crystal & space group & case & functional & remark & result & measured \\
\hline
cubic CeN (cerium nitride) & Fm-3m & (111) in-plane biaxial strain of +0.5% & PBEsol & - & DOS within ~0.2 eV of E_F 1.238 states/eV per atom; ⟨v_F⟩ 2.320 10⁵ m/s; energy relative to the unstrained structure 0.577 meV per atom; mean biaxial stress (tension positive) 1.325 GPa & - \\
cubic VGaF3 (vanadium gallium fluoride) & Pm-3m & (001) in-plane biaxial strain of -2% & r2SCAN0 & - & total magnetic moment per atom 0.00 μB/atom & - \\
rhombohedral Al6InAs3Sb4 & R3m & with the lattice vectors of InGa6As3Sb4 & HSE06 & - & calculated energy gap 0.60 eV & - \\
rhombohedral W4Cr9 intermetallic & R-3m & (0001) in-plane biaxial strain of -2.4% & HSE06 & - & average volume per atom 12.3 Å3/atom & - \\
orthorhombic PbMgSn2Te4 (lead magnesium tin telluride) & Cmmm & - & PBEsol & - & average volume per atom 30.3 Å3/atom & - \\
tetragonal ordered Cd0.2Zn0.8Se & I4/mmm & - & PET-OMat-S (machine-learned potential) & - & ΔE_f -0.40 eV atom⁻¹ & - \\
MnGa2SbO8 & Cmmm & - & r2SCAN & - & ΔE_f -1.75 eV atom⁻¹ & - \\
monoclinic Y6As2Sb3Bi & C2/m & (001) in-plane biaxial strain of -0.5% & PBEsol & - & DOS within ~0.4 eV of E_F 0.167 states/eV per atom; energy relative to the unstrained structure 0.554 meV per atom; mean biaxial stress (tension positive) -0.610 GPa & - \\
cubic SrCuTiH6 (strontium copper titanium hydride) & F-43m & - & PET-OMat-S (machine-learned potential) & - & average volume per atom 11.7 Å3/atom & - \\
monoclinic Al2Ga3N4P & Cm & - & HSE06 & - & calculated energy gap 1.32 eV & - \\
tetragonal In2WOF5 & I4mm & external pressure of 3 GPa & SevenNet-l3i5 (machine-learned potential) & - & average volume per atom 17.6 Å3/atom & - \\
orthorhombic Sr2PbO4 (strontium lead oxide) & Cmce & - & TM & doubtful & hole eff. mass (directional harmonic avg.) 0.767 m_e & - \\
MnP-type ZrTe & - & external pressure of 1 GPa & LAK & - & DOS within ~0.2 eV of E_F 0.379 states/eV per atom & - \\
orthorhombic Lu5TiZn6 intermetallic & Immm & - & MACE-MPA-0 (machine-learned potential) & - & ΔE_f -0.29 eV atom⁻¹ & - \\
rhombohedral Ru2CoNi2Al3 intermetallic & R3m & +3% [1-100] uniaxial strain, lateral dimensions fixed & HSE06 & - & calculated energy gap 0.00 eV & - \\
tetragonal Co2IrNi3Ga2 intermetallic & P-4m2 & (001) in-plane biaxial strain of +1.5% & r2SCAN & - & DOS within ~0.2 eV of E_F 0.604 states/eV per atom; spin polarization near E_F -51.78 %; maximum local spin moment 1.809 μB; energy relative to the unstrained structure 2.802 meV per atom; mean biaxial stress (tension positive) 2.446 GPa & - \\
trigonal ordered Mg0.5Cd0.25Zn0.25S & P3m1 & - & WC & - & calculated direct gap E_g,dir 1.764 eV & - \\
tetragonal Ba3LaZn4 intermetallic & P4/mmm & - & AM05 & - & DOS within ~0.2 eV of E_F 0.796 states/eV per atom & - \\
GdVO4 & I41/amd & +0.75% biaxial strain in the (100) plane & PET-OMat-S (machine-learned potential) & - & average volume per atom 14.4 Å3/atom & unstrained GdVO4 (I41/amd): volume 13.86 Å³/atom (293 K, diffraction) \\
rhombohedral Ge13C3 & R3m & - & WC & doubtful: it includes the strain energy of another functional's geometry & ΔE_f 0.46 eV atom⁻¹ & - \\
YAg2In2 & I4/mmm & - & PET-MAD-S 1.6 (machine-learned potential) & - & lowest ω_opt(Γ) (< 0 if imaginary) 56.72 cm-1 & - \\
tetragonal ScIrPdB2 (scandium iridium palladium boride) & I-4m2 & - & r2SCAN+rVV10 & - & DOS within ~0.2 eV of E_F 0.292 states/eV per atom & - \\
hexagonal Co3Fe intermetallic & P63/mmc & - & PET-OMat-S (machine-learned potential) & without LO-TO splitting & ω_max(Γ) 276 cm-1 & - \\
rhombohedral Cs4CdAs2 (cesium cadmium arsenide) & R-3m & - & r2SCAN & - & Θ_D (elastic) 105.4 K & - \\
FeRh4In5 & P4/mmm & - & MACE-MPA-0 (machine-learned potential) & - & elastic stiffness coefficient c44 73.95 GPa; Voigt-Reuss-Hill Poisson ratio ν_VRH 0.353; longitudinal sound speed in the polycrystalline material 4.281 km/s; isotropic aggregate V_S 2.039 km/s; Θ_D (elastic) 266.2 K & - \\
triclinic Co2PdSe4 (cobalt palladium selenide) & P1 & Cm ordering & r2SCAN & - & crystallographic density D_x 7.402 g cm⁻³; mean distance to the closest neighbouring atom 2.378 Å & - \\
trigonal ordered Sn0.5Ge0.5C5 & P3m1 & - & GFN1-xTB (tight binding) & - & lowest ω_opt(Γ) (< 0 if imaginary) 35.32 cm-1 & - \\
Ti4CuAl & P4/mmm & - & MACE-MPA-0 (machine-learned potential) & - & ΔE_f -0.19 eV atom⁻¹ & - \\
M-carbon (C) & C2/m & - & PET-OMat-S (machine-learned potential) & - & lowest ω_opt(Γ) (< 0 if imaginary) 462.4 cm-1 & - \\
C20H16Br2 & P-1 & +0.75% biaxial strain in the (001) plane & rVV10 & - & average volume per atom 10.3 Å3/atom & unstrained C20H16Br2 (P-1): volume 10.60 Å³/atom (133 K, diffraction) \\
BaB6 & Pm-3m & - & PBEsol & - & average volume per atom 10.9 Å3/atom & volume 11.11 Å³/atom (diffraction) \\
orthorhombic TbOF & Cmme & - & PBEsol & - & total magnetic moment per atom 0.00 μB/atom & - \\